DFT results

When SmBiW2O9 (Pnma, no. 62) is calculated with revTPSS, the a is 32.652 Å, the length of lattice vector b is 5.678 Å and the c is 3.999 Å. Measurements on it find a = 32.38, b = 5.664, c = 3.996 Å (293 K, diffraction, on the paper's own axes).
We ran PBE0 on chalcopyrite CuInTe2 and found that its a is 6.242 Å and its c is 12.522 Å. In the lab, it shows a = 6.17 Å (chalcopyrite, 300 K).
When NH6AsO4 (I-42d, no. 122) is calculated with HSE06+D3, the a is 7.508 Å and the c is 7.863 Å. As measured, NH6AsO4 (I-42d) has a = 7.702, c = 7.715 Å (diffraction).
We ran optB86b-vdW on B20 RuGe and found that its a is 4.862 Å. Experiment gives RuGe (P213) a = 4.846 Å (FeSi type, x-ray diffraction).
We ran PBE+D3 on LaCu2 (P6/mmm, no. 191) and found that its a is 4.296 Å and its c is 3.727 Å. In experiments on it, a = 4.345, c = 3.819 Å (diffraction).
We ran vdW-DF-cx on TlPbI3 (Cmcm) and found that its a is 4.591 Å, its length of lattice vector b is 14.789 Å and its c is 11.774 Å. Measurements on it find a = 4.622, b = 14.871, c = 11.814 Å (295 K, powder X-ray diffraction, on the paper's own axes).
We ran SCAN on CsCl-type RuGa and found that its a is 2.986 Å. When RuGa (Pm-3m) is measured, a = 3.01 Å (CsCl type).
We ran HSE06+D3 on KF (Fm-3m, no. 225) and found that its a is 5.267 Å. When it is measured, a = 5.34 Å (298 K, x-ray diffraction).
We ran r2SCAN+D3 on pyrochlore Y2Ti2O7 (Fd-3m, no. 227) and found that its a is 10.067 Å. Measurements on it find a = 10.095 Å (pyrochlore, X-ray diffraction).
We ran HSEsol on chalcopyrite AgAlSe2 (I-42d) and found that its a is 5.931 Å and its c is 10.901 Å. Experimentally, AgAlSe2 (I-42d) has a = 5.968 Å.
When chalcopyrite ZnSiAs2 is calculated with r2SCAN0, the a is 5.596 Å and the c is 10.864 Å. As measured, it has a = 5.61, c = 10.88 Å.
When ferroelectric NaNO2 is calculated with optB86b-vdW, the a is 3.504 Å, the length of lattice vector b is 5.436 Å and the c is 5.539 Å. Measurements on it find a = 3.502, b = 5.379, c = 5.521 Å (30 K, diffraction, on the paper's own axes).
When K3GdF6 (P2_1/c, no. 14) is calculated with DFT (LDA), the a is 6.168 Å, the length of lattice vector b is 6.447 Å, the c is 10.481 Å and the interaxial angle β is 123.74 deg. In experiments on it, a = 6.376, b = 6.592 Å (single crystal, single-crystal X-ray diffraction, on the paper's own axes).
When NbF5 (C2/m, no. 12) is calculated with vdW-DF2, the a is 9.666 Å, the length of lattice vector b is 14.604 Å, the c is 5.092 Å and the interaxial angle β is 97.43 deg. Experiment gives it a = 9.486, b = 14.297, c = 4.989 Å (single crystal, 100 K, single-crystal XRD, on the paper's own axes).
We ran SCAN on KZn4(BO3)3 (P2/c, no. 13) and found that its a is 6.866 Å, its length of lattice vector b is 4.981 Å, its c is 12.466 Å and its interaxial angle β is 92.75 deg.
When rock-salt TiC (Fm-3m, no. 225) is calculated with AM05, the a is 4.288 Å. As measured, TiC (Fm-3m) has a = 4.327 Å.
When AlI3 (P2_1/c, no. 14) is calculated with BEEF-vdW, the a is 10.103 Å, the length of lattice vector b is 6.554 Å, the c is 12.698 Å and the interaxial angle β is 108.30 deg.
We ran RPBE on TeCl4 (C2/c, no. 15) (remark: it relaxed far from the starting structure) and found that its a is 19.349 Å, its length of lattice vector b is 11.237 Å, its c is 18.284 Å and its interaxial angle β is 111.62 deg.
When Cs2HfF6 (P-3m1, no. 164) is calculated with PBE+D3, the a is 6.434 Å and the c is 5.063 Å. When it is measured, a = 6.39, c = 5 Å (diffraction).
We ran DFT (r2SCAN) on LaSbS2Br2 (P2_1/c, no. 14) and found that its a is 8.799 Å, its length of lattice vector b is 9.330 Å, its c is 17.833 Å and its interaxial angle β is 103.91 deg.
We ran hybrid DFT (HSE06) on Sr2Si5N8 (Pmn2_1, no. 31) and found that its a is 5.701 Å, its length of lattice vector b is 6.829 Å and its c is 9.326 Å.
We ran DFT (LDA) on γ′-Ni3Al (Pm-3m, no. 221) and found that its a is 3.480 Å. In the lab, it shows a = 3.568 Å.
When L21 Ni2HfGa is calculated with r2SCAN+D4, the a is 6.010 Å. Experimentally, Ni2HfGa (Fm-3m) has a = 6.045 Å (diffraction).
We ran revPBE+D3 on Ag2MoI4O14 (C2/c, no. 15) and found that its a is 12.480 Å, its length of lattice vector b is 5.801 Å, its c is 17.498 Å and its interaxial angle β is 98.97 deg.